formula & space group & system & theory & remark & result & experimental value \\
\hline
SnHfS$_{2}$Te$_{2}$ & - & 2D sheet & PBE & - & lattice constant a 3.813 Å; lattice constant b 6.752 Å; mean distance to the nearest neighbour 2.677 Å; height between the outermost atoms 3.797 Å; mean distance from S to its 3 nearest neighbours 2.617 Å & - \\
BaBrI & - & 2D sheet & HSEsol & - & calculated widest gap near the Fermi level 5.523 eV; calculated gap between filled and empty levels 5.523 eV & - \\
Ge2Sb2Te5 & Cm & - & PBE & - & volume 32.5 Å³ per atom & - \\
β-copper monochloride & - & (10$\bar{1}$0) surface plane, 9.9 Å film & r2SCAN & doubtful: the cells may differ in a second way, such as a distortion that only some of them made, so their differences needn't come from the stated change & mean distance to the nearest neighbour 2.262 Å; distance between the film's outermost nuclei 7.845 Å; shortest distance between two atoms 2.234 Å & - \\
PbCdI4 & P2/m & atomically thin sheet, N = 2 layers & PBE+D3(BJ) & - & electron affinity 3.93 eV & - \\
elemental tantalum & #229 & - & PBE & - & density of states within about 0.4 eV of the Fermi level 1.318 states/eV per atom & - \\
FeB-type TiSi & Pnma & (100) surface, 6.5 Å film & r2SCAN & - & ionization potential 2.96 eV & - \\
AgAsO2 & C2 & (001) surface, 18.9 Å film & r2SCAN & - & electron affinity 2.70 eV & - \\
In5Sc3N8 & Cmm2 & Zn substituting for In (site 3 of 4), 20% Zn & PBEsol & doubtful & net spin moment of the cell 0.200 μB; largest spin moment on one atom 0.045 μB & - \\
ordered Si$_{0.875}$Ge$_{0.125}$ & #146 & - & LAK & doubtful: it includes the strain energy of another functional's geometry & formation energy 0.30 eV per atom & - \\
Ni$_{4}$Pd$_{3}$Ge$_{4}$Si & #42 & In-on-Pd substitution (InPd) (site 1 of 2), 1 in 6 & r2SCAN & - & density of states within about 0.4 eV of the Fermi level 0.448 states/eV per atom & - \\
Cd$_{2}$ZnMgO$_{4}$ & #6 & - & PBEsol & - & bulk modulus 117 GPa & - \\
ordered Si$_{1.5}$Ge$_{1.5}$N$_{4}$ & #6 & - & PBE & - & mean distance from Ge to its 4 nearest neighbours 1.844 Å; mean distance from Si to its 4 nearest neighbours 1.760 Å & - \\
Al$_{2}$GaP$_{2}$As & #44 & - & r2SCAN & - & lattice constant a 3.918 Å; lattice constant b 3.918 Å; lattice constant c 16.60 Å; density 3.397 g/cm³; mean distance to the nearest neighbour 2.389 Å; mean distance from Ga to its 4 nearest neighbours 2.407 Å & - \\
magnesium monoxide & - & Al-on-Mg substitution (AlMg), 1 in 27 & r2SCAN & - & lattice constant a 4.210 Å; mean distance from the doped site to its 6 nearest neighbours 1.983 Å; change in volume per atom 1.099 % & - \\
GaAlIn2N4 & Pm & - & PBE & - & volume 13.5 Å³ per atom & - \\
ordered Ge$_{0.25}$Si$_{0.75}$O$_{2}$ & #65 & Al-on-Ge substitution (AlGe), 1 in 4 & PBE & - & substitution energy -2.48 eV & - \\
GeC$_{2}$Si$_{3}$N$_{8}$ & #6 & - & SevenNet-l3i5 (machine-learned potential) & doubtful: the cell and its end members may not have kept one structure & energy of mixing from Ge3Si3N8 and C3Si3N8 in the Pm structure -29.09 meV/atom & - \\
L11 NiCu & R-3m & - & r2SCAN & doubtful & net magnetic moment 0.15 μB per atom & - \\
cupric selenide & #129 & - & PBE+D3(BJ) & - & lattice constant a 3.709 Å; lattice constant c 5.237 Å; density 6.570 g/cm³; mean distance to the nearest neighbour 2.425 Å; mean spacing of the layers 5.237 Å & CuSe (klockmannite, P63/mmc): density 6.122 g/cm³ (298 K, X-ray density) \\
TaNbAsP & Imm2 & (010) surface, 5.1 Å film & r2SCAN & - & density of states within about 0.2 eV of the Fermi level 0.887 states/eV per atom & - \\
ordered AgBr$_{0.75}$Cl$_{0.25}$ & #221 & - & PW91 & - & calculated widest gap near the Fermi level 0.606 eV; calculated gap between filled and empty levels 0.606 eV & - \\
indium monobismuthide & #129 & under +0.5% of biaxial strain in the (001) plane & LDA & - & density of states within about 0.4 eV of the Fermi level 0.375 states/eV per atom & - \\
Pt$_{3}$Se$_{4}$Te$_{2}$ & #156 & - & LDA & doubtful: it includes the strain energy of another functional's geometry & formation energy -0.40 eV per atom & - \\
MoN & P63/mmc & - & rSCAN & - & density of states within about 0.4 eV of the Fermi level 0.385 states/eV per atom & - \\
ordered Ga$_{0.8}$Al$_{0.2}$Sb & #44 & - & PET-OMat-S (machine-learned potential) & - & volume 30.1 Å³ per atom & - \\
ordered In$_{0.75}$Al$_{0.25}$As & #6 & - & PBEsol & - & mean distance from In to its 4 nearest neighbours 2.624 Å & - \\
Ru4Pb4O13 & I-4m2 & neutral O vacancy (site 1 of 3), 42-atom cell & PBE & - & density of states within about 0.4 eV of the Fermi level 0.558 states/eV per atom & - \\
ordered MoS$_{1.5}$Se$_{0.5}$ & #25 & - & HSE06@PBE & - & calculated widest gap near the Fermi level 1.239 eV; calculated gap between filled and empty levels 1.239 eV & MoS1.5Se0.5 (alloy, P63/mmc): optical gap 1.79 eV (1 layer, photoluminescence) \\
Cd4TeSSe2 & Cm & - & Stillinger-Weber (force field) & - & volume 28.4 Å³ per atom & - \\
hafnium trisulphide & #11 & 2D sheet, 2 layers & LAK & - & calculated smallest direct gap 1.760 eV & HfS3 (monoclinic ZrSe3-type, P21/m): smallest direct gap 2.3 eV (nanostructure, UV-vis-NIR absorption) \\
ordered Sn$_{0.5}$Si$_{0.5}$O$_{2}$ & #5 & - & PBE & - & mean distance from Sn to its 4 nearest neighbours 1.959 Å & - \\